Calculations on indium oxide [P$\bar{3}$m1] with HSE06@PBE yield a theoretical minimum direct band gap of 1.883 eV. Measurements on In2O3 (cubic, Ia-3) find a band gap of 2.8 eV.
Calculations on AlCl3 [C2/m] (+2.4% biaxial strain in the (001) plane, other dimensions held) with PBE+D3(BJ) yield an orientationally averaged effective hole mass (harmonic average) of 1.712 mₑ, a strain energy of 7.358 meV atom⁻¹ and a half-trace of the in-plane stress tensor (compression negative) of 2.087 GPa.
Calculations on Ag$_{2}$BrCl$_{4}$Cu$_{3}$ [R3m] with PBEsol yield a formation energy of -0.38 eV/atom.
With PBEsol, we obtain for an isolated sheet of In<sub>4</sub>AlGaTe<sub>6</sub> a formation energy of -0.27 eV/atom.
Calculations on Cd$_{5}$SSe$_{5}$Zn [Cm] (+1.2% uniaxial deformation along [010]) with HSE06@PBE yield a theoretical VBM–CBM gap of 1.46 eV.
Calculations on Mn$_{3}$Rh$_{3}$Sn$_{2}$ [P4mm] with RPBE (remark: doubtful: it includes the strain energy of another functional's geometry) yield a formation energy of -0.07 eV/atom.
Calculations on BaNi$_{8}$Sn$_{2}$Zr [Cmmm] (-2.25% uniaxial deformation along [100]) with PBE yield a d$_{max}$ from Zr to its first coordination shell of 3.296 angstrom and an average transverse strain of 0.755 %.
With PBEsol, we obtain for α-gallium (ε = -2.4% along [010], all other strain components zero) (remark: without LO-TO splitting) a top zone-centre optical mode of 245 1/cm. When unstrained Ga (Cmce) is measured, the highest zone-centre phonon is 246 cm⁻¹ (Raman scattering).
Calculations on ordered Cd$_{0.2}$Zn$_{0.8}$Se [I$\bar{4}$m2] with LDA yield a theoretical minimum direct band gap of 0.833 eV. As measured, Cd0.2Zn0.8Se (alloy, zincblende, F-43m) has a band gap of 2.37 eV (film, 300 K, spectroscopic ellipsometry).
With LDA, we obtain for ordered Zr$_{0.5}$Ti$_{0.5}$Se$_{2}$ [I$\bar{4}$m2] a lattice parameter a of 5.143 angstrom, a c of 10.32 angstrom, a crystal density of 5.533 g/cc, a mean nearest-neighbour distance of 2.542 angstrom, a shortest Zr–neighbor distance in the first coordination shell of 2.573 angstrom and a d$_{max}$ from Zr to its first coordination shell of 2.632 angstrom.
With PBE+D3(BJ), we obtain for PtS$_{4}$Ti [P2/m] (remark: doubtful: the gap is so narrow that the bands may be inverted) an orientationally averaged effective hole mass (harmonic average) of 0.433 mₑ.
Calculations on a two-dimensional structure of antimony oxysulfide (+1.2% in-plane uniaxial strain perpendicular to the shortest lattice vector) with PBEsol+D3 yield a strain energy of 0.514 meV atom⁻¹ and a uniaxial stress (tension positive) of 0.331 N/m.